Computed values

formula  symmetry  system  measured  theory  remark  result
silicon dioxide (SiO2)  Ima2, No. 46  -  SiO2 (amorphous, fused silica): band gap = 9.0 eV (298 K)  r2SCAN meta-GGA  -  calculated widest gap near the Fermi level 6.405 eV; calculated gap between filled and empty levels 6.405 eV
21R-SiC  R3m  B substituting for C (site 5 of 7), 4.76% B  undoped SiC (21R, R3m): band gap = 2.86 eV (4.2 K, indirect, exciton gap (exciton binding energy not added))  GGA-PBE  -  calculated widest gap near the Fermi level 1.329 eV; calculated gap between filled and empty levels 0.000 eV
Ga2Al2P3As  Pmm2, No. 25  neutral antisite aluminum on the phosphorus sublattice (site 1 of 2), 32-atom supercell  -  PBEsol+D3  -  calculated widest gap near the Fermi level 0.232 eV; calculated gap between filled and empty levels 0.000 eV
ScInAlN3  P3m1, No. 156  neutral interstitial nitrogen, 24-atom supercell  -  GGA-PBE  -  calculated widest gap near the Fermi level 0.519 eV; calculated gap between filled and empty levels 0.000 eV
silicon diselenide (SiSe2)  Ibam, No. 72  neutral vacancy on the selenium sublattice, 36-atom supercell  undoped SiSe2 (phase not stated): band gap = 2.4 eV  PBEsol+D3(BJ)  -  calculated widest gap near the Fermi level 1.572 eV; calculated gap between filled and empty levels 1.572 eV
BeO  P42/mnm  -  BeO (P63mc): band gap = 10.6 eV  HSE06@PBE  -  calculated widest gap near the Fermi level 9.051 eV; calculated gap between filled and empty levels 9.051 eV
spinel ZnIn2O4  Fd-3m  neutral Zn-on-In antisite, 28-atom cell  -  HSEsol  -  calculated widest gap near the Fermi level 1.764 eV; calculated gap between filled and empty levels 0.000 eV; net spin moment of the cell 1 μB; largest spin moment on one atom 0.146 μB
GaSe  -  sheet, under -1% of biaxial strain in its plane  -  HSEsol  -  calculated widest gap near the Fermi level 3.206 eV; calculated gap between filled and empty levels 3.206 eV
YScInN3  P3m1, No. 156  neutral lithium interstitial, 24-atom supercell  -  GGA-PBEsol  -  calculated widest gap near the Fermi level 1.241 eV; calculated gap between filled and empty levels 0.000 eV
InAl2PAs2  Imm2, No. 44  neutral antisite aluminum on the arsenic sublattice (next to 4 Al), 30-atom supercell  -  GGA-PBE  -  calculated widest gap near the Fermi level 0.658 eV; calculated gap between filled and empty levels 0.000 eV
molybdenum diselenide (MoSe2)  -  vanadium dopant on a molybdenum site in a sheet, doped with 8.33% vanadium  -  r2SCAN meta-GGA  -  calculated widest gap near the Fermi level 1.444 eV; calculated gap between filled and empty levels 0.000 eV
Na2Te  Fm-3m  -  -  PBE+D3(BJ)  -  calculated widest gap near the Fermi level 2.056 eV; calculated gap between filled and empty levels 2.056 eV
NaTlSb2Te4  P-1, No. 2  -  -  HSE06 hybrid DFT  doubtful: the step to a band edge, which was taken from another method's bands, may not hold here  calculated widest gap near the Fermi level 1.005 eV; calculated gap between filled and empty levels 1.005 eV
rock-salt RbH  Fm-3m  neutral Rb vacancy, 32-atom cell  undoped RbH (Fm-3m): optical gap = 4.91 eV (at an unstated temperature, by optical transmission)  SCAN  -  calculated widest gap near the Fermi level 3.310 eV; calculated gap between filled and empty levels 0.000 eV
zincblende aluminum arsenide  -  neutral vacancy on the arsenic sublattice, 32-atom supercell  undoped AlAs (zincblende, F-43m): band gap = 2.15 eV (298 K)  revPBE+D3(BJ)  -  calculated widest gap near the Fermi level 1.076 eV; calculated gap between filled and empty levels 0.000 eV
Cd3ZnS2Se2  P3m1, No. 156  -  -  HSE06@PBE  -  calculated widest gap near the Fermi level 1.544 eV; calculated gap between filled and empty levels 1.544 eV
SnSi5C6  P3m1, No. 156  nitrogen dopant on a carbon site (site 6 of 6), doped with 16.7% nitrogen  -  DFT-LDA  doubtful: the moment doesn't fit the electron count, so bands are partly filled on this k-mesh  calculated widest gap near the Fermi level 0.900 eV; calculated gap between filled and empty levels 0.000 eV
InGaP2  Pm, No. 6  -  InGaP2 (phase not stated): band gap = 1.86 eV (lattice-matched to GaAs; varies with ordering)  GGA-PBEsol  -  calculated widest gap near the Fermi level 0.750 eV; calculated gap between filled and empty levels 0.750 eV
InAl3As4  Amm2, No. 38  neutral vacancy on the indium sublattice, 32-atom supercell  -  GGA-PBE  doubtful  calculated widest gap near the Fermi level 0.774 eV
PbZrS2F2  -  neutral antisite zirconium on the lead sublattice in a sheet, 24-atom supercell  -  GGA-PBE  -  calculated widest gap near the Fermi level 1.512 eV; calculated gap between filled and empty levels 0.000 eV
GaAl2BAs4  Pm  Si substituting for B, 1 in 4  -  HSE06+D3(BJ)  doubtful: the run may have ended in a false, metastable or unconverged electronic or spin state  calculated widest gap near the Fermi level 0.620 eV; calculated gap between filled and empty levels 0.000 eV; net spin moment of the cell 0.000 μB; largest spin moment on one atom 0.000 μB
Si2N2O  Cmc21  neutral O vacancy, 30-atom cell  -  HSE06@PBE  -  calculated widest gap near the Fermi level 5.705 eV; calculated gap between filled and empty levels 5.705 eV
dolomite-type BaB2TiO6  R-3  -  -  GGA-PBEsol  -  calculated widest gap near the Fermi level 2.584 eV; calculated gap between filled and empty levels 2.584 eV
carbon (C)  Fd-3m, No. 227  nitrogen substitutional, 1 out of 54  undoped C (diamond, Fd-3m): band gap = 5.6 eV (0 K)  GGA-PBE  -  calculated widest gap near the Fermi level 3.157 eV; calculated gap between filled and empty levels 0.000 eV
RbLiCu2Te2  P-3m1, No. 164  neutral antisite copper on the lithium sublattice, 24-atom supercell  -  PBE+D3(BJ)  -  calculated widest gap near the Fermi level 0.311 eV; calculated gap between filled and empty levels 0.311 eV
zincblende gallium(III) nitride  F-43m, No. 216  -  band gap = 3.28 eV (zinc blende, direct)  GGA-PBEsol  -  calculated widest gap near the Fermi level 1.614 eV; calculated gap between filled and empty levels 1.614 eV
pyrochlore lanthanum stannate  -  neutral vacancy on the oxygen sublattice (next to 4 La), 44-atom supercell  undoped La2Sn2O7 (pyrochlore, Fd-3m): band gap = 4.3 eV  GGA-PBE  -  calculated widest gap near the Fermi level 2.671 eV; calculated gap between filled and empty levels 0.000 eV
Li2PdP2O7  Imma, No. 74  -  -  PBE0@PBE  doubtful  calculated widest gap near the Fermi level 3.454 eV
InGa3Se4  -  freestanding sheet  -  HSE06 hybrid DFT  -  calculated widest gap near the Fermi level 2.621 eV; calculated gap between filled and empty levels 2.621 eV
GeSi4  R-3m, No. 166  -  Si0.8Ge0.2 (alloy, amorphous): optical gap = 1.62 eV (film, hydrogenated (a-Si1-xGex:H), glow discharge)  optB88-vdW  -  calculated widest gap near the Fermi level 0.722 eV; calculated gap between filled and empty levels 0.722 eV
trisodium oxybromide (Na3OBr)  Pm-3m, No. 221  -  -  HSE06 hybrid DFT  -  calculated widest gap near the Fermi level 3.253 eV; calculated gap between filled and empty levels 3.253 eV
rocksalt table salt  -  neutral vacancy on the chlorine sublattice, 32-atom supercell  undoped NaCl (Fm-3m): band gap = 8.75 eV (at an uncertain temperature)  vdW-DF  -  calculated widest gap near the Fermi level 4.400 eV; calculated gap between filled and empty levels 0.000 eV